PBEsol+SOC predicts that FeO (Fm-3m) has a density of states within about 0.4 eV of the Fermi level of 0.777 states/eV per atom, a largest spin moment on one atom of 3.602 μB and a largest orbital moment on one atom, in size of 0.066 μB. Experiment gives it an ordered moment of 4.03 μB (for Fe, for the composition Fe₀.₉₉O, at 8 K, by neutron diffraction, on a powder).

PBEsol predicts that a neutral antimony-site vacancy in CaScSb (P4/nmm, #129) (24-site supercell) has a density of states within about 0.4 eV of the Fermi level of 1.014 states/eV per atom.

HSE06 gives molybdenum-site tungsten in MoPt$_{2}$Cu (P4/mmm, #123) (substituted fraction x = 1/8) a density of states within about 0.4 eV of the Fermi level of 0.431 states/eV per atom.

LAK predicts that carbon-site silicon in HfZr$_{2}$CN$_{2}$ (I4/mmm, #139) (substituted fraction x = 1/5) has a density of states within about 0.4 eV of the Fermi level of 0.261 states/eV per atom.

PBEsol predicts that neutral antisite scandium on the zinc sublattice in Sc$_{5}$Pd$_{4}$Zn (P4/mmm, #123) (40-site supercell) has a density of states within about 0.4 eV of the Fermi level of 0.870 states/eV per atom.

r2SCAN+D3(BJ)-ATM+SOC gives ordered TiPtS$_{1.5}$Se$_{2.5}$ (Pm, #6) a density of states within about 0.4 eV of the Fermi level of 0.211 states/eV per atom.

LAK predicts that neutral oxygen in an interstitial position in ScHf$_{6}$N$_{8}$ (Fm$\bar{3}$m, #225) (30-site supercell) has a density of states within about 0.4 eV of the Fermi level of 0.135 states/eV per atom.

r2SCAN+SOC predicts that copper-site palladium in orthorhombic SrCuO$_{2}$ (substituted fraction x = 1/8) has a density of states within about 0.4 eV of the Fermi level of 0.176 states/eV per atom.